MoIrO5 (Amm2), (001) in-plane biaxial strain of +1.2%
functional: rSCAN
density of states within about 0.2 eV of the Fermi level: 0.260 states/eV per atom

ReMo2S5Se, two-dimensional structure, -1% uniaxial strain along the shortest lattice vector
functional: WC
remark: doubtful
work function: 4.45 eV

IrRu (P4/mmm)
functional: GGA-PBE
density of states within about 0.2 eV of the Fermi level: 0.948 states/eV per atom
mean Fermi velocity: 6.678 10⁵ m/s

SnGe2SiO8 (P3), under an applied pressure of 5 GPa
functional: rigid-ion Morse (force field)
volume: 18.1 Å³ per atom

InCu2ScO4 (C2/m)
functional: r²SCAN0
computed band gap: 3.52 eV

Cr2F5 (C2/c), -0.75% uniaxial strain along [010]
functional: GGA-PBE
net moment: 1.00 μB per atom

NaVO2 (C2/m)
functional: GGA-PBE
net moment: 0.50 μB per atom

tetragonal SnSrO3
functional: GGA-PBEsol
volume: 13.3 Å³ per atom
observed: SnSrO3 (Pnma): volume 13.13 Å³/atom (diffraction)

Sc4ZnCdO8 (F-43m), applied [110]–[001] shear of +1.5%
functional: GGA-PBEsol
hole mass (harmonic mean over directions): 0.912 m_e
energy relative to the unstrained cell: 0.670 meV/atom
shear stress: 1.189 GPa

CaAgFeF6 (P-31c)
functional: PBE+U
lattice constant a: 5.684 Å
lattice constant c: 9.606 Å

Ti6GaSb (P-6m2), at 5 GPa
functional: GGA-PBEsol
density of states within about 0.2 eV of the Fermi level: 0.987 states/eV per atom

PtCs2C2 (P-3m1)
functional: GGA-PBE
remark: doubtful
mean electronic relative permittivity: 7.259
long-wavelength refractive index (mean over directions): 2.694

rock-salt TiN, under uniaxial strain of +1% in the [110] direction
functional: GGA-PBE
density of states within about 0.2 eV of the Fermi level: 0.432 states/eV per atom
mean Fermi velocity: 6.900 10⁵ m/s
energy relative to the unstrained cell: 1.181 meV/atom
uniaxial stress, positive in tension: 4.290 GPa

SnSiGe2 (Pm), (100) in-plane biaxial strain of -1.5%
functional: r²SCAN
longest distance from Sn to its first shell of neighbours: 2.630 Å
strain normal to the (100) plane: 0.849 %

Li9Si4 (P63/mmc), same cell size and shape as Li9Ge4
functional: GGA-PBE
density of states within about 0.4 eV of the Fermi level: 0.215 states/eV per atom

YGaN2 (P-4m2)
functional: GGA-PBE
mean electron mass: 0.22 electron masses

HfMo2 (Fd-3m)
functional: WC
density of states within about 0.2 eV of the Fermi level: 0.525 states/eV per atom

2H-SiC
functional: GGA-PBEsol
density: 3.220 g/cm³
mean distance to the nearest neighbour: 1.883 Å
lattice constant a: 3.076 Å
lattice constant c: 5.048 Å
shortest distance from Si to another atom: 1.883 Å
observed: density 3.2 g/cm³ (2H wurtzite, single crystal, X-ray density, X-ray diffraction), a = 3.081, c = 5.039 Å (α, wurtzite)

WTaCN (P3m1)
functional: SCAN
density of states within about 0.2 eV of the Fermi level: 0.074 states/eV per atom

NiCo4Fe5 (P4/mmm), same cell size and shape as Fe5Co4Pt
functional: DFT-LDA
net moment: 2.06 μB per atom
observed: unstrained NiCo4Fe5 (alloy, Im-3m): saturation moment per atom 2.126 μB (300 K, VSM saturation at room temperature)

Ni5Co4Fe2Mn (Pmmm)
functional: GGA-PBE
net moment: 1.36 μB per atom

Cd2AgAu (Pmm2)
functional: MACE-MPA-0 (machine-learned potential)
remark: without LO-TO splitting
top optical phonon: 138 cm⁻¹

orthorhombic PdSi
functional: r²SCAN
density of states within about 0.2 eV of the Fermi level: 0.224 states/eV per atom

SnPbCTe (R3m), under uniaxial strain of +2% in the [11-20] direction
functional: GGA-PBE
density of states within about 0.2 eV of the Fermi level: 0.326 states/eV per atom

RuTiLa2O6 (P4/mmm)
functional: PET-OMat-S (machine-learned potential)
remark: without LO-TO splitting
top optical phonon: 754 cm⁻¹

Ti2PbBaO6 (Pmm2)
functional: GGA-PBEsol
lattice constant a: 3.928 Å
lattice constant b: 7.843 Å
lattice constant c: 4.102 Å
density: 7.047 g/cm³
mean distance to the nearest neighbour: 2.038 Å
shortest distance from Pb to its first shell of neighbours: 2.517 Å

Na2HCl (R-3m), (10-10) in-plane biaxial strain of -1%
functional: PET-OMat-S+D3(BJ) (machine-learned potential)
remark: without LO-TO splitting
top optical phonon: 702 cm⁻¹

NiPt (Pm-3m), at 1.5 GPa
functional: GGA-PBEsol
density of states within about 0.2 eV of the Fermi level: 1.646 states/eV per atom
mean Fermi velocity: 3.220 10⁵ m/s
enthalpy relative to the CuPt type structure: 34.28 meV/atom

AlGa2Sb3 (Imm2), under an applied pressure of 1.5 GPa
functional: PET-MAD-S 1.6+D3(BJ) (machine-learned potential)
remark: without LO-TO splitting
top optical phonon: 332 cm⁻¹

LiBiBr4, sheet, -0.5% biaxial strain in its plane
functional: GGA-PBEsol
electron affinity: 4.48 eV

PtHfSe4 (P21/m)
functional: DFT-LDA
energy of formation: -0.83 eV per atom

Fe2Co3Pd3 (P4mm)
functional: LAK
net moment: 1.60 μB per atom